DFT results

| Crystal | Space group | System | measured | Functional | Remark | Result |
|---|---|---|---|---|---|---|
| cubic CaNi2Se4 | Fd-3m | - | - | PBEsol | doubtful: it includes the strain energy of another functional's geometry | enthalpy of formation -0.5 eV/atom |
| orthorhombic germanium difluoride | P2_12_12_1 | - | formation enthalpy -157.35 kcal/mol (298 K) | r2SCAN+rVV10 | - | enthalpy of formation -2.2 eV/atom |
| monoclinic ordered Ge0.4Si0.6 | C2/m | -1% (001) biaxial strain | - | PBEsol | - | effective mass of electrons 0.26 m_0 |
| cubic zirconium monocarbide | - | uniaxial strain ∥ [001]: +4.5% | unstrained ZrC (Fm-3m): zone-centre TO phonon 13 THz (zone-centre optical mode, TO and LO not distinguished) | PET-MAD-S 1.6 (machine-learned potential) | without LO-TO splitting | highest Γ-point phonon frequency 421 cm-1 |
| orthorhombic ordered Ta1.5Nb0.5O5 | Pmm2 | +2% (100) biaxial strain | - | mBJ | - | theoretical smallest valence-to-conduction band gap at the same k-point 3.325 eV |
| rhombohedral Fe2CoMn | R3m | -1.5% (0001) biaxial strain | - | PBEsol | - | DOS near E_F (about ±0.2 eV) 1.501 states/eV per atom; average Fermi velocity 2.501 10⁵ m/s; DOS spin polarization near E_F -5.18 %; largest on-site spin moment 1.946 μB |
| cubic sodium iodide | Fm-3m | -4.5% [111] uniaxial strain, lateral dimensions fixed | unstrained NaI (Fm-3m): band gap 5.9 eV | GW (G0W0 from LDA) | - | theoretical energy gap 5.6 eV |
| cubic manganese metal | Im-3m | under 6 GPa | Mn (α-Mn, I-43m) at ambient pressure: ordered moment 1.9 μB (for Mn, first of four inequivalent Mn sites) | PBEsol | - | DOS near E_F (about ±0.2 eV) 1.963 states/eV per atom; average Fermi velocity 3.026 10⁵ m/s; DOS spin polarization near E_F 32.18 %; largest on-site spin moment 0.592 μB |
| monoclinic CdMnSeTe | Cm | +1.5% [100] uniaxial strain, lateral dimensions fixed | - | LDA | - | theoretical energy gap 0.4 eV |
| rhombohedral In2GaAlS6 | R3 | - | - | PBE+D3 | - | theoretical energy gap 0.8 eV |
| cubic Li2CdPd | Fm-3m | - | - | PBEsol | - | volumetric mass density 6.622 g/cc; mean nearest-neighbor separation 2.666 Å; a 6.157 Å; mean distance between the palladium site and the 8 closest atoms 2.666 Å |
| ZrPtGe | F-43m | - | - | PBE | - | harmonic mean of the directional hole effective masses 0.372 m_0; Voigt–Reuss–Hill shear modulus 59.80 GPa; Young's modulus (Voigt–Reuss–Hill average) 157.7 GPa; elastic constant C11 203.5 GPa; elastic constant C12 115.4 GPa |
| tetragonal gallium orthophosphate | I-4 | - | GaPO4 (P3121): band gap 7.1 eV | HSE06 | - | theoretical energy gap 6.8 eV |
| trigonal Ru3Ir | P-3m1 | -1% (11-20) biaxial strain | - | PET-OMat-S (machine-learned potential) | - | mean atomic volume 14 A^3/atom |
| orthorhombic AuSn2Sb2 | Aea2 | - | - | PBEsol | doubtful | DOS near E_F (about ±0.2 eV) 0.490 states/eV per atom |
| Zr2N | P42/mnm | -4.5% biaxial strain in the (001) plane | - | PET-OMat-S (machine-learned potential) | - | E_strained − E_unstrained 75.32 meV atom⁻¹; mean in-plane stress σ_∥ (positive = tensile) -19.25 GPa |